Computed values

| Crystal | Symmetry | Case | Theory | Remark | Result | measured |
|---|---|---|---|---|---|---|
| ordered GaAs0.6Sb0.4 | C2, no. 5 | (1 0 0) surface plane, 4.7-Å-thick slab | PBE | - | surface formation energy 0.76 J/m² | - |
| YBiO2Cl2 | - | freestanding sheet | RPBE | - | ionization energy 6.84 eV | - |
| Bi2Sb4Se2Te7 | C2/m, no. 12 | freestanding sheet, 1-layer-thick film | PBE+D3(BJ) | - | average nearest-neighbour interatomic distance 3.001 Å; thickness d from the bottommost to the topmost atom 7.471 Å; lattice constant a 4.223 Å; b 22.00 Å | - |
| CuFeOSe | P3m1, no. 156 | - | PBE | not the ground state | min. optical phonon freq. at Γ (imag. as negative) 64.88 1/cm | - |
| Ga2Al2P3As | Cm, no. 8 | (0 1 0) surface plane, 7.9-Å-thick slab | HSE06@PBE | - | electron affinity (EA) 3.91 eV | - |
| Sc2AlN3 | Cmc21 | (100) surface, 5.3 Å film | PBE | - | computed band gap Eg 1.12 eV | - |
| orthorhombic tridymite (SiO2) | C2221, no. 20 | (1 1 0) surface plane, 4.4-Å-thick slab | HSEsol | - | computed minimum direct band gap 7.279 eV | bulk SiO2 (P42/mnm): optical gap = 8.75 eV (single crystal, 290 K, optical absorption threshold) |
| Ni3Fe | I4/mmm, no. 139 | - | PBEsol | - | cell volume per atom 10.6 Å³ per atom | Ni3Fe (Pm-3m): volume = 11.14 Å³/atom (diffraction) |
| TiTaNbAl9 | Fmm2 | neutral Al vacancy (next to 8 Al, 2 Ta and 2 Ti), 36-atom cell, from the pure elements | PET-OMAD-S (machine-learned potential) | - | E_form 2.26 eV | - |
| Ca3ZnO4 | P-43m, no. 215 | - | MACE-MPA-0 (machine-learned potential) | - | ν (Hill average) 0.358; longitudinal wave velocity of the polycrystalline aggregate 5.797 km s⁻¹; speed of sound (shear waves, polycrystal) 2.726 km s⁻¹; elastic Debye temperature θD 357.4 K | - |
| LaFe4Sb12 | Im-3 | neutral Fe-on-Sb antisite, 34-atom cell, from the pure elements | PBE | - | E_form 2.43 eV | - |
| rhombohedral WS2 | - | freestanding sheet, 1-layer-thick film | PET-OMat-S+D3(BJ) (machine-learned potential) | - | energy of cleavage 0.52 J/m² | - |
| In2PAs | I-42d | (110) surface, 8.5 Å film | PBE+D3(BJ) | doubtful: it includes the strain energy of another functional's geometry | surface formation energy 0.74 J/m² | - |
| In2GaAl4PAs6 | Cm, no. 8 | - | MACE-MPA-0 (machine-learned potential) | - | shear modulus (VRH average) 30.03 GPa; VRH Young's modulus 78.97 GPa; largest normal-mode wavenumber at the simulation cell's Brillouin-zone center 395.8 1/cm; energy of mixing ΔE_mix (reference states: Ga3Al4PAs6 and In3Al4PAs6, both in space group Cm) 1.949 meV/atom | - |
| AgAl5 | C2/m, no. 12 | (1 0 0) surface plane, 14.0-Å-thick slab | WC | - | electron work function 3.89 eV | - |
| Ga3AsSb2 | P3m1 | - | r²SCAN+rVV10 | doubtful | density of states within about 0.4 eV of the Fermi energy 0.039 states/eV per atom | - |